Simulation summary

When CaGeN2 (Pbca) is calculated with HSE06 hybrid DFT, the heat of formation is -0.7 eV per atom.
When Fe2UGe2 (I4/mmm) is calculated with r2SCAN meta-GGA, the heat of formation is -0.3 eV per atom.
When SiP2O7 (P63/m) is calculated with r²SCAN+rVV10, the position of the hole polaron level relative to the valence band edge is 2.36 eV and the EST(h⁺) is 0.846 eV.
We ran r2SCAN meta-GGA on a Be_i center in ordered Hf0.2Zr0.8N (I4/m) (remark: with one N atom pushed out of its site) and found that its volume change on inserting one Be atom is 15.9 Å³.
We ran r2SCAN meta-GGA on Rh2TbGe2 (I4/mmm) and found that its density is 9.73 g/cm^3, its energy relative to competing phases is -42 meV per atom and its D(EF) is 0.49 per eV per atom.
We ran r2SCAN meta-GGA on GaTaNi2(110) surface (Fm-3m) and found that its E_ads(H) from r2SCAN is -0.85 eV.
We ran r2SCAN meta-GGA on Be2C (Fm-3m) and found that its heat of formation is -0.3 eV per atom. When it is measured, the formation enthalpy is -117 kJ/mol (298 K, solution calorimetry in hydrochloric acid).
When PbCsPS4 (Pnma) is calculated with r2SCAN meta-GGA, the heat of formation is -0.8 eV per atom.
We ran r²SCAN+U on TiRh15Ni8O32 (Cm) (remark: the magnetic order is undecided) and found that its net spin moment is 0.2 Bohr magnetons per atom.
We ran r²SCAN+rVV10 on Ga3Cu2Y (C2/m) and found that its heat of formation is -0.4 eV per atom.
We ran r2SCAN meta-GGA on MgCd4O5 (P3m1) and found that its density is 5.96 g/cm^3, its energy relative to competing phases is 118 meV per atom and its atomization energy per atom is 3.50 eV per atom.
When Ba2CoSi2O7 (P-421m) is calculated with r2SCAN meta-GGA, the volume is 15 Å³/atom. When it is measured, the volume is 14.85 Å³/atom (293 K, diffraction).
When Pb2TeS (R-3m) is calculated with HSE06 hybrid DFT, the theoretical energy gap is 1.0 eV.
When Fe8N(112) surface (I4/mmm) is calculated with r2SCAN meta-GGA, the surface energy is 2.5 J m⁻².
When Ta5Ge3B(0001) surface (P63/mcm) is calculated with r2SCAN meta-GGA, the E_vac − EF is 3.7 eV.
We ran r2SCAN meta-GGA on the (010) surface of Sc3InS6 (C2/c) and found that its ionization potential is 6.2 eV.
We ran derived from HSE06, and from the study of self-trapping (r²SCAN+rVV10, with the carrier's self-interaction removed), with any spin-orbit correction on Rb2(N3)Br (P4/mbm) and found that its theoretical Eg (incl. any SOC shift) − STH level depth is 4.17 eV.
When the (32-54) surface of Ba3Cr2S6 (R-3c) is calculated with r2SCAN meta-GGA, the surface energy is 0.7 J m⁻².
We ran HSE06 hybrid DFT on GaTb3S2 (C2/m) and found that its volume is 23 Å³/atom.
When In8Co (P-62m) is calculated with r2SCAN meta-GGA, the G is 17 GPa and the modulus of elasticity in tension is 46 GPa.
We ran r²SCAN+rVV10 on AuRb2Sb (Cmcm) and found that its hydrogenic donor binding energy is 63.1 meV, its donor Bohr radius is 11.2 Å and its static relative permittivity εr screening a point charge is 10.6.
We ran band alignment in G0W0 (on r²SCAN's bands) on IrSnSe(001) surface (P21/c) (remark: about 0.5 eV less on a face of like energy) and found that its G0W0 conduction band offset relative to InP for the most stable surface is 0.12 eV.
When InCd2AgS4 (Cm) is calculated with an optimally tuned hybrid (PBE-based), the optimally tuned αSR is 27.7 % and the mean-square spread of the Wannier orbital chosen for optimal tuning is 2.19 Å².
When Cu as a dilute alloying solute in ordered TiGe0.5Si0.5 (P21/m) is calculated with r2SCAN meta-GGA, the E_sol(Cu) is 0.93 eV, the Cu solution enthalpy at saturation is 1.05 eV, the V(cell with one Cu solute) − V(pristine cell) is -1.7 Å³ and the enthalpy of solution at saturation relative to that from the pure element is 0.12 eV.